Calculated properties

GaP / DFT (r2SCAN) / volume 20.3 Å³/atom [expt.: volume 20.24 Å³/atom (diffraction)]
W3GeSi5 [Fmm2] / DFT (PBE) / volume 14.0 Å³/atom